| compound | symmetry | system | functional | remark | result | expt. |
|---|---|---|---|---|---|---|
| Mg₂SnVO₆ | P1 | at 300 K | r²SCAN+U | - | 50% quantile of the κL-weighted phonon frequency distribution 74 cm^-1; 90% quantile of the κL-weighted phonon frequency distribution 198 cm^-1 | - |
| palmierite-type Ba₃(PO₄)₂ | - | - | r2SCAN | without LO-TO splitting | maximum zone-center phonon frequency (no LO-TO splitting) 1044 cm^-1 | highest zone-centre phonon 1043 cm⁻¹ (powder, Raman) |
| Hf₇ZrO₁₆ | P1 | at 600 K | r2SCAN | - | lattice thermal conductivity along the a axis 4.8 W/mK; κ_lat (b axis) 4.8 W/mK; lattice thermal conductivity κl in the c direction 4.3 W/mK | - |
| SrAu₂P₄ | Fddd | n-type carriers | HSE06 + spin-orbit coupling | - | Seebeck coefficient at 600 K and a carrier concentration of 1e+18 cm⁻³ -121 μV/K; Seebeck coefficient at 600 K and a carrier concentration of 1e+19 cm⁻³ -382 μV/K; Seebeck coefficient at 600 K and a carrier concentration of 1e+20 cm⁻³ -225 μV/K; Seebeck coefficient at 600 K and a carrier concentration of 1e+21 cm⁻³ -75 μV/K | - |